{"formula": "TiZrO4", "sg": "R-3m", "xc": "DFT (PBE)", "hole mass (harmonic mean over directions) [m_e]": 0.642}
{"formula": "rock-salt VN", "sg": "Fm-3m", "xc": "MS2", "remark": "doubtful", "density of states within about 0.2 eV of the Fermi level [states/eV per atom]": 0.798}
{"formula": "ZnGeNAs", "sg": "No. 156", "case": "at a pressure of 7.5 GPa", "xc": "DFT (PBE)", "density of states within about 0.2 eV of the Fermi level [states/eV per atom]": 0.498}
{"formula": "cobalt nickel tungsten oxide (CoNi2WO6)", "sg": "No. 146", "xc": "DFT (PBE)", "density [g/cm³]": 7.240, "mean distance to the nearest neighbour [Å]": 1.956, "lattice constant a [Å]": 5.057, "lattice constant c [Å]": 14.17}
{"formula": "1T-HfSe2", "sg": "P-3m1", "xc": "GW (G₀W₀@PBE)", "calculated smallest direct gap [eV]": 2.315, "expt.": "smallest direct gap 2.02 eV (1T, reflectivity)"}
{"formula": "Li2TaNbO6", "sg": "P4/m", "case": "at 5 GPa", "xc": "MS2", "electron effective mass [electron masses]": 0.47}
{"formula": "Nb2PtNiSi2", "sg": "R-3m", "case": "on the lattice of Nb2CoNiSi2", "xc": "DFT (PBEsol)", "mean distance to the nearest neighbour [Å]": 2.388, "mean distance from the Pt site to its 6 nearest neighbours [Å]": 2.496}
{"formula": "Sn2NO", "sg": "No. 166", "xc": "SevenNet-0 (machine-learned potential)", "remark": "without LO-TO splitting", "highest zone-center phonon [cm⁻¹]": 216}
{"formula": "magnesium zinc nitride (Mg2ZnN2)", "sg": "No. 139", "xc": "DFT (PBEsol)", "shear modulus (Hill average) [GPa]": 59.79, "Young's modulus (Hill average) [GPa]": 153.5, "elastic constant C11 [GPa]": 247.8, "elastic constant C12 [GPa]": 20.27, "elastic constant C13 [GPa]": 47.02}
{"formula": "silver iron oxide", "sg": "No. 63", "case": "+2% uniaxial deformation along [100]", "xc": "HSE03", "largest spin moment on one atom [μB]": 4.055}
{"formula": "vanadium cobalt silicide (VCoSi)", "sg": "No. 216", "xc": "rSCAN", "calculated smallest direct gap [eV]": 1.333}
{"formula": "LiNbO3-type magnesium metasilicate", "case": "(0001) biaxial strain, ε = +2.4%", "xc": "DFT (PBE)", "hole mass (harmonic mean over directions) [m_e]": 1.880, "energy relative to the unstrained cell [meV/atom]": 15.39, "mean in-plane stress, positive in tension [GPa]": 11.86}
{"formula": "NbWCN", "sg": "No. 156", "case": "(0001) biaxial strain, ε = +2.25%", "xc": "MACE-MPA-0 (machine-learned potential)", "energy relative to the unstrained cell [meV/atom]": 15.00, "mean in-plane stress, positive in tension [GPa]": 9.379}
{"formula": "GeBiSb3Te7", "sg": "P3m1", "case": "+1% biaxial strain in the (0001) plane", "xc": "rev-vdW-DF2", "volume [Å³ per atom]": 32.3}
{"formula": "platinum", "sg": "No. 225", "xc": "DFT (PBEsol)", "density of states within about 0.2 eV of the Fermi level [states/eV per atom]": 1.821, "mean Fermi velocity [10⁵ m/s]": 4.252}
{"formula": "Heusler YAu2In", "sg": "Fm-3m", "xc": "AM05", "formation energy [eV per atom]": -0.74}